{"compound": "aluminum zirconium sulfide (Al₂ZrS₅)", "space_group": "I-4", "method": "r²SCAN+rVV10", "computed band gap E_g [eV]": 1.52}
{"compound": "calcium nickel silicide (Ca₂NiSi₃)", "space_group": "Fmmm", "method": "r2SCAN meta-GGA", "bulk modulus K [GPa]": 77}
{"compound": "thulium(III) sulfide", "space_group": "Immm", "lab value": "Tm2S3 (R-3c): volume 24.11 Å³/atom (diffraction)", "method": "r2SCAN meta-GGA", "average volume per atom [Å³/atom]": 24.8}
{"compound": "Ta-Fe-Al compound TaFeAl₂", "space_group": "P4/nmm", "system": "NM calculation", "method": "r2SCAN meta-GGA", "ΔH_f [eV per atom]": -0.11}
{"compound": "lithium zinc gallium sulfide (Li₃ZnGaS₄)", "space_group": "P1", "system": "NM calculation", "method": "r2SCAN meta-GGA", "ΔH_f [eV per atom]": -1.20}
{"compound": "calcium platinum oxide (CaPt₃O₆)", "space_group": "Cmmm", "method": "r2SCAN meta-GGA", "mass per unit volume [g/cm^3]": 10.08, "formation energy with respect to competing phases [meV atom⁻¹]": -37, "cohesive energy [eV per atom]": 4.86}
{"compound": "Ba-Sr-Pt compound BaSr₃Pt₅", "space_group": "Pmc2₁", "method": "r2SCAN meta-GGA", "average volume per atom [Å³/atom]": 25.9}
{"compound": "Fe-Al compound Fe₅Al₆", "space_group": "Immm", "method": "r2SCAN meta-GGA", "bulk modulus K [GPa]": 129}